| crystal | space group | system | experimental value | theory | remark | result |
|---|---|---|---|---|---|---|
| HfSn3O8 | C222 | -2.25% biaxial strain in the (001) plane, other dimensions held | - | r2SCAN meta-GGA | - | average electron effective mass 0.35 m0 |
| Ba2AlTaSe6 | P4/mmm | at 2 GPa | - | DFT-LDA | - | calculated energy gap 0.0 eV |
| Cd2SSe | P-6m2 | +2.4% biaxial strain in the (0001) plane | - | PBEsol+D3(BJ) | - | elastic strain energy 9.043 meV atom⁻¹; avg. in-plane stress (+ = tension) 2.726 GPa |
| Sc3YAl2N6 | C2/m, #12 | - | - | DFT (PBEsol) | - | average electron effective mass 0.22 m0 |
| ordered Hf0.5Ti0.5N | P4/mmm, #123 | uniaxial strain ∥ [110]: -0.8% | - | DFT (PBE) | - | lowest Γ-point phonon frequency excluding acoustic modes (imaginary reported as negative) 201.2 1/cm |
| InBNSb | P-6m2, #187 | - | - | vdW-DF-cx | - | calculated energy gap 0.0 eV |
| InAlPAs | P3m1 | +1% biaxial strain in the (0001) plane | - | GFN1-xTB (tight binding) | - | lowest Γ-point phonon frequency excluding acoustic modes (imaginary reported as negative) 21.81 1/cm |
| Y3ScO6 | Cmc2_1, #36 | - | - | r2SCAN meta-GGA | - | calculated energy gap 4.3 eV |
| cubic perovskite PbSnO3 | - | relaxed from Pm-3m | PbSnO3 (Fd-3m): band gap = 2.8 eV (powder, UV-vis diffuse reflectance) | GW (G0W0@PBE) | - | calculated energy gap 2.6 eV |
| Na4AgAlSn2 | C2/m, #12 | uniaxial strain ∥ [001]: +1% | - | DFT (PBEsol) | - | maximum distance from Ag to its first-shell neighbors 2.805 Å; ⟨ε_⊥⟩ -0.240 % |
| Y3VCo8 | R3m, #160 | - | - | DFT (PBE) | - | a 5.065 Å; unit-cell edge length c 23.71 Å |
| LaScCu2O4 | C2/m, #12 | keeping the LaYCu2O4 lattice | - | DFT (PBE) | - | average electron effective mass 0.75 m0 |
| Sr2RuNbO6 | P4/mmm, #123 | - | - | DFT-LDA | doubtful | net magnetic moment μ 0.1 Bohr magnetons per atom |
| InBAlN3 | P2_1, #4 | - | - | PET-OMat-S+D3(BJ) (machine-learned potential) | - | volume per atom 10 Å3/atom |
| Pt6Si5 | P2_1/m, #11 | uniaxial strain ∥ [010]: -3% | - | DFT-LDA | - | near-Fermi-level density of states (DOS, window half-width ≈ 0.4 eV) 0.165 states/eV per atom |
| ordered Ga1.5Al0.5NAs | Cmm2, #35 | under biaxial strain of +0.5% in the (001) plane | - | MACE-MPA-0 (machine-learned potential) | doubtful: it relaxed to a cell whose proportions differ from the given one's by over 8% | elastic strain energy 0.215 meV atom⁻¹; avg. in-plane stress (+ = tension) 0.407 GPa |
| gray antimony (Sb) | - | pressure: 2 GPa | - | DFT (PBEsol) | doubtful | near-Fermi-level density of states (DOS, window half-width ≈ 0.2 eV) 0.099 states/eV per atom |
| Ni2In3 | P-3m1, #164 | - | volume = 17.65 Å³/atom (diffraction) | DFT (PBE) | - | volume per atom 18 Å3/atom |
| Cs2AgBiBr6 | P4/mmm, #123 | uniaxial strain ∥ [100]: +3% | - | DFT (PBEsol) | - | elastic strain energy 3.782 meV atom⁻¹; applied uniaxial stress (σ > 0 for tension) 1.183 GPa |
| ordered Mg0.5Zn0.5In2O4 | F-43m, #216 | - | - | PBE0 | - | calculated direct band gap 3.723 eV |
| Na6CS | R-3m | - | - | AM05 | - | near-Fermi-level density of states (DOS, window half-width ≈ 0.2 eV) 0.162 states/eV per atom |
| ordered Mg0.5Zn0.5WO4 | P2, #3 | - | - | HSE06@PBE | - | calculated direct band gap 5.018 eV |
| fcc Ti | - | - | Ti (P63/mmc): volume = 17.66 Å³/atom (diffraction) | GFN1-xTB (tight binding) | - | volume per atom 18 Å3/atom |
| SrC2N2Se2 | C2/c, #15 | uniaxial strain ∥ [001]: -1.2% | - | PET-MAD-S 1.6 (machine-learned potential) | - | elastic strain energy 0.347 meV atom⁻¹; applied uniaxial stress (σ > 0 for tension) -0.433 GPa |
| Ag2SeTe | R-3m | - | - | r2SCAN meta-GGA | - | near-Fermi-level density of states (DOS, window half-width ≈ 0.2 eV) 0.450 states/eV per atom; average Fermi velocity 8.121 10⁵ m/s |
| GeSi5N8 | I-4 | - | - | PET-MAD-S 1.6 (machine-learned potential) | - | lowest Γ-point phonon frequency excluding acoustic modes (imaginary reported as negative) 222.4 1/cm |
| ordered W0.25Mo0.75Se0.25Te1.75 | Pm, #6 | under biaxial strain of +0.8% in the (001) plane | - | rev-vdW-DF2 | - | volume per atom 25 Å3/atom |
| ordered Hf0.25Zr0.5Ti0.25O2 | P-4m2, #115 | - | - | SevenNet-0 (machine-learned potential) | - | volume per atom 11 Å3/atom |
| Cs4Si3S3 | Fmm2, #42 | - | - | optB88-vdW | - | near-Fermi-level density of states (DOS, window half-width ≈ 0.2 eV) 0.260 states/eV per atom |
| NbCo2Pt | P4/mmm, #123 | uniaxial [110] strain of +2%, laterally clamped | - | PET-OMat-S (machine-learned potential) | - | elastic strain energy 6.382 meV atom⁻¹; applied uniaxial stress (σ > 0 for tension) 7.350 GPa |
| YNbO4 | Cmmm, #65 | pressure: 3 GPa | - | MACE-MPA-0 (machine-learned potential) | - | lowest Γ-point phonon frequency excluding acoustic modes (imaginary reported as negative) -191.6 1/cm |
| K2TaCl6 | Fm-3m, #225 | uniaxial strain ∥ [110]: +1% | - | PET-MAD-S 1.6 (machine-learned potential) | - | elastic strain energy 0.199 meV atom⁻¹; applied uniaxial stress (σ > 0 for tension) 0.224 GPa |